Task: estimate the PBEsol result for monoclinic Co2Cu7Fe (Pm).
Answer: formation energy per atom 0.1 eV atom⁻¹

Task: estimate the LDA result for MgLaCo2P2 (P-3m1).
Answer: mean density of states in a window of roughly ±0.2 eV centred on EF 0.570 states/eV per atom

Task: estimate the HSE06 result for tetragonal ordered Mg0.5Cd0.5Te (P-4m2) (pressure: 0.5 GPa).
Answer: theoretical band gap 2.4 eV

Task: estimate the HSE06+D3 result for hexagonal AlS (P63/mmc).
Answer: unit cell dimension a 3.548 Å, c 16.20 Å, density ρ 2.220 g/cm3, average distance from each atom to its closest neighbor 2.302 Å, minimum first-shell distance around S 2.302 Å and maximum first-shell bond length around sulfur 2.302 Å

Task: estimate the CHGNet 0.3.0+D3(BJ) (machine-learned potential) result for hexagonal SeTe2 (P63mc) (pressure: 6 GPa).
Answer: lowest zone-centre optic mode frequency (negative when imaginary) -39.39 1/cm

Task: estimate the r2SCAN result for LiNbO3-type MgO3Ti (ε_[11-20] = -1%, uniaxial).
Answer: lowest zone-centre optic mode frequency (negative when imaginary) 251.1 1/cm, mean high-frequency relative permittivity 4.690 and n∞ (orientational average) 2.166
When unstrained MgO3Ti (geikielite (hexagonal), R-3) is measured, the refractive index is 2.19 (mean index).

Task: estimate the PBEsol result for monoclinic AgP2 (P21/c) (biaxial ε∥ = +1%, (100) plane).
Answer: atomic volume 18 A^3/atom
In experiments on unstrained AgP2 (P21/c), the volume is 18.76 Å³/atom (diffraction).

Q: What does MACE-MPA-0 (machine-learned potential) give for cubic Be4OTe3 (P-43m)?
A: The atomic volume is 18 A^3/atom.